DFT results

compound	space group	system	theory	remark	result	experiment
C1 Na4 S1 Sr1	P-6m2	-	SevenNet-l3i5 (machine-learned potential)	-	lowest optical phonon at the zone centre (negative if imaginary) 49.85 cm⁻¹	-
Ag2 I3 Tl1	Cmcm	in the CsAg₂I₃ lattice	DFT (PBEsol)	without LO-TO splitting	top optical phonon 160 cm-1	-
ordered Hf₀.₅Zr₀.₅S₂	P-4m2	-	r2SCAN meta-GGA	-	calculated band gap 1.12 eV	-
Cd4 S1 Se2 Te1	P-42m	-	r2SCAN meta-GGA	-	elastic constant C33 62.66 GPa; elastic constant C44 21.71 GPa; Poisson's ratio (Hill average) 0.366; longitudinal speed of sound in a polycrystal 3.612 km/s; transverse speed of sound in a polycrystal 1.662 km/s; elastic Debye temperature 180.4 K	-
Co2NiSi6	P-3m1	at 16 GPa	r2SCAN meta-GGA	-	volume 11.7 Å³/atom	-
CrCoBr4	Cmmm	at 4 GPa	SevenNet-l3i5 (machine-learned potential)	-	volume 23.0 Å³/atom	-
B2 Fe6 Ni1 Y3	P6₃/mmc	-	DFT (PBE)	-	lattice constant a 5.099 Å; lattice constant c 14.58 Å	-
ordered Si₀.₅Ge₀.₅	P6₃/mmc	-	DFT (PBEsol)	-	volume 17.6 Å³/atom	-
CdI2-type MgI₂	P-3m1	biaxially strained by -1.6% in the (0001) plane	HSE03	-	calculated band gap 4.24 eV	-
C2 Nb1 Ti1	P4/mmm	in the HfTiC₂ lattice	DFT (PBE)	-	density of states within about 0.2 eV of the Fermi level 0.354 states/eV per atom; mean Fermi velocity 5.986 10⁵ m/s; Drude plasma energy (mean over directions) 5.556 eV; Drude plasma energy (in the basal plane) 5.495 eV; Drude plasma energy (along c) 5.678 eV; resistivity times mean free path, ρλ (mean over directions) 10.12 10⁻¹⁶ Ω m²	-
Ag2S	P43212	-	DFT-LDA	-	volume 18.8 Å³/atom	Ag2S (P21/c): volume 18.93 Å³/atom (diffraction)
ordered WGe₀.₅Si₁.₅	Amm2	biaxially strained by -0.8% in the (001) plane	DFT (PBEsol)	-	lattice constant a 4.531 Å; lattice constant b 4.534 Å; lattice constant c 7.937 Å; density 10.68 g/cm³; mean distance to the nearest neighbour 2.604 Å; shortest distance from W to its first shell of neighbours 2.594 Å	-
Nb1 O4 V1	P2₁	ε_[100] = +2%, uniaxial	SevenNet-0 (machine-learned potential)	-	energy relative to the unstrained cell 0.496 meV/atom; uniaxial stress, positive in tension 1.125 GPa	-
BaFe2TiO6	R3	+2% uniaxial strain along [0001], other dimensions held	HSEsol	-	calculated smallest direct gap 2.958 eV; largest spin moment on one atom 4.116 μB	-
ordered Cd₀.₂₅Zn₀.₇₅O	P3m1	-	DFT (PBEsol)	-	energy of formation -1.34 eV/atom	-
KMgH3	Pm-3m	+1.5% biaxial strain in the (001) plane	DFT (PBEsol)	without LO-TO splitting	top optical phonon 1255 cm-1	-
PbCdSSe	R3m	+3% biaxial strain in the (11-20) plane	HSE06@PBE	-	calculated smallest direct gap 1.499 eV	-
Bi1 Ni1 Re1	F-43m	-	MACE-MPA-0 (machine-learned potential)	-	energy of formation 0.95 eV/atom	-
Fe2 Mn1	Cmmm	-	DFT-LDA	-	net moment 1.65 μB/atom	-
N3 P1 Pt1	Amm2	-	PET-OMAD-S (machine-learned potential)	-	volume 16.0 Å³/atom	-
Ag2 Cd1 Sn1	P3m1	-	PBEsol+D3(BJ)	doubtful: it includes the strain energy of another functional's geometry	energy of formation 0.12 eV/atom	-
La1 Si2 Zn3	P6/mmm	-	revTPSS	-	density of states within about 0.2 eV of the Fermi level 0.434 states/eV per atom	-
Ge2 N4 Si1	I-42d	biaxially strained by +1% in the (001) plane	DFT-LDA	-	mean electron mass 0.33 m_e	-
Cu1 La1 O1 Se1	P4/nmm	uniaxially strained by +2% along [100], zero transverse strain	HSE06 hybrid DFT	-	calculated band gap 2.64 eV	unstrained Cu1 La1 O1 Se1 (P4/nmm): band gap 2.8 eV (direct)
WNbS2Te2	-	sheet	DFT-LDA	-	density of states within about 0.2 eV of the Fermi level 0.612 states/eV per atom	-
ordered Hf₀.₅Ti₀.₅Ge	Amm2	sheared by +4.5% between the [001] and [100] axes	DFT (PBEsol)	-	mean distance to the nearest neighbour 2.632 Å; shortest distance from Ti to its first shell of neighbours 2.599 Å; longest distance from Ti to its first shell of neighbours 3.083 Å	-
Ca2 O4 Ru1	I4/mmm	-	DFT (PBE)	-	net moment 0.04 μB/atom	-
Cu2 Se2 Tl1	I4/mmm	biaxially strained by -1.2% in the (100) plane	PET-MAD-S 1.6 (machine-learned potential)	-	volume 20.9 Å³/atom	-
Hf1 O6 Pb2 Zr1	P4mm	-	GW (G0W0 from PBE)	-	calculated band gap 2.71 eV	-
Ni4 Pd1	Immm	-	DFT (PBE)	-	density of states within about 0.2 eV of the Fermi level 1.692 states/eV per atom; spin polarisation near the Fermi level -79.96 %; largest spin moment on one atom 0.697 μB	-
alpha-PtO₂	P-3m1	under biaxial strain of +3.6% in the (0001) plane, other dimensions fixed	DFT-LDA	-	energy relative to the unstrained cell 45.43 meV/atom; mean in-plane stress, positive in tension 17.49 GPa	-
Cr2 Fe2 Ge2 Lu1	Pnnm	-	DFT (PBE)	-	energy of formation -0.25 eV/atom	-